Simulation summary

[r²SCAN] Pd₂Hf₃ (I4/mmm), spin-paired calculation: enthalpy of formation = -0.53 eV atom⁻¹
[r2SCAN+U] Fe₇Ca₂O₁₁ (C2/m): enthalpy of formation = -1.96 eV atom⁻¹
[r²SCAN] VSr₂TlO₆ (P2₁/c): enthalpy of formation = -2.40 eV atom⁻¹
[r2SCAN+U+rVV10] MnPt3O6 (Cmmm): enthalpy of formation = -1.02 eV atom⁻¹
[PBE0] Fe₂O₅As (C2/c): enthalpy of formation = -1.54 eV atom⁻¹
[r2SCAN+rVV10] Zr2SeS3 (P-3m1): enthalpy of formation = -1.74 eV atom⁻¹
[GGA-PBE] SnS2 (P-3m1): enthalpy of formation = -0.39 eV atom⁻¹ [experiment: formation enthalpy = -153 kJ/mol]
[r²SCAN] TaTi₄N₅ (I4/mmm): enthalpy of formation = -1.76 eV atom⁻¹
[r2SCAN+rVV10] Ru₃La₈I₂Cl₂ (C2/m): enthalpy of formation = -1.04 eV atom⁻¹
[GGA-PBE] ZnCa₂Sb₂ (Ibam): enthalpy of formation = -0.79 eV atom⁻¹
[r²SCAN] GdB6 (Pm-3m): enthalpy of formation = -0.49 eV atom⁻¹
[GGA-PBE] Ni₃Sm₂Ge (R3̄m): enthalpy of formation = -0.46 eV atom⁻¹
[r²SCAN] Sr5Sn3 (I4/mcm): enthalpy of formation = -0.76 eV atom⁻¹
[r2SCAN+U] CdI2-type VI2 (P-3m1): enthalpy of formation = -0.78 eV atom⁻¹ [experiment: formation enthalpy = -60.1 kcal/mol, or -0.869 eV/atom (298 K)]
[HSE] ZnNa₂SiS₄ (I4̄): enthalpy of formation = -1.07 eV atom⁻¹
[r²SCAN] BaPbTi2O6 (Pmm2): enthalpy of formation = -2.97 eV atom⁻¹